Experimentally, unstrained Ga2O3 (C2/m) has a band gap of 4.8 eV (approximate). At the HSEsol level, beta-Ga2O3 in C2/m (-3% biaxial strain in the (001) plane) shows a calculated band gap of 4.2 eV.
According to hybrid DFT (HSE06), Zr₃N in #167 has a calculated band gap of 0.0 eV.
At the AM05+SOC level, C15 Ni₂Y shows a calculated band gap of 0.0 eV.
At the hybrid DFT (HSE06) level, Al₃Ga₂InAs₆ in #156 (biaxially strained by +4.5% in the (0001) plane, cell otherwise fixed) shows a calculated band gap of 0.9 eV.
According to rev-vdW-DF2, HfZrS4 in P-3m1 (+2.25% biaxial strain in the (0001) plane) has a calculated band gap of 0.9 eV.
Experiment gives In2Zn5S8 (hexagonal) a band gap of 2.84 eV. According to r²SCAN+D3(BJ)-ATM, In₂Zn₅S₈ in #119 has a calculated band gap of 2.0 eV.
In experiments on PbSnO3 (Fd-3m), the band gap is 2.8 eV (powder, UV-vis diffuse reflectance). According to hybrid DFT (HSE06), PbSnO3 in Pnma has a calculated band gap of 3.0 eV.
At the DFT (LDA) level, ordered Mg₀.₅Zn₀.₅Lu in #123 (fixed MgLa₂Zn cell) shows a calculated band gap of 0.0 eV.